Computed values

GeSiTe₃ [P-3]
functional: HSE06
theoretical band gap: 1.58 eV

chalcopyrite MgSiN₂
functional: DD-RSH-CAM
theoretical band gap: 5.79 eV
experimental value: MgSiN2 (wurtzite-type superstructure, orthorhombic, Pna21): band gap = 5.6 eV (powder, X-ray absorption and emission spectroscopy)

Mg3B4H2 [P-3m1]
functional: vdW-DF3-opt2
theoretical band gap: 0.00 eV

Li₂Ag₄Te₃ [P-3m1]
functional: r2SCAN+D4
theoretical band gap: 0.29 eV

Lu₂Cu₄O₅ [P2₁/m]
functional: HSE06
theoretical band gap: 2.05 eV

Y₃AlC₃ [Pnma]
functional: HSE06
theoretical band gap: 0.53 eV

Na₂PrIO₆ [P2₁/c]
functional: HSE06
remark: 4f levels left out
theoretical band gap: 4.44 eV

Li2Hf6CON6 [Fm-3m]
functional: r2SCAN
theoretical band gap: 0.00 eV